Simulation summary

[DFT-r2SCAN] KPt₂Se₃ [R3̄m]: compression modulus = 31 GPa
[r2SCAN+rVV10] Cs₂TiGa₂As₄ [P4₂/mcm]: compression modulus = 34 GPa
[DFT-r2SCAN] Th₄Pa₃Ru₃ [P6₃mc]: compression modulus = 82 GPa
[DFT-PBE] Zr₃Ni₈Ga₅ [Pm3̄m]: compression modulus = 151 GPa
[DFT-r2SCAN] BaNiC₂ [P4/nmm]: compression modulus = 63 GPa
[DFT-r2SCAN] sodium hexafluorotantalate [R3̄]: compression modulus = 4 GPa; vs measured: NaTaF6 (Fm-3m): bulk modulus 14.47 GPa (high-pressure powder diffraction)
[DFT-r2SCAN] beryllium silicon nitride [Pmc2₁]: compression modulus = 241 GPa
[DFT-r2SCAN] CeBeN₂ [Cmcm]: compression modulus = 187 GPa
[DFT-r2SCAN] ThCoGe [P4/nmm]: compression modulus = 97 GPa
[DFT-r2SCAN] BaNi2Al9 [P6/mmm]: compression modulus = 86 GPa
[r2SCAN+rVV10] LiAgB₂O₄ [P1]: compression modulus = 66 GPa
[DFT-PBE] Mg4Ti4B6O5 [R-3m]: compression modulus = 199 GPa